Crystal	Symmetry	Method	Longitudinal speed of sound [km/s]	Transverse speed of sound [km/s]	Debye temperature [K]	experiment
tetragonal iron trigallide	P42/mnm	revTPSS	5.59	3.26	431	Debye temperature = 382 K (single crystal, calorimetric, T^3 term of heat capacity below 3 K)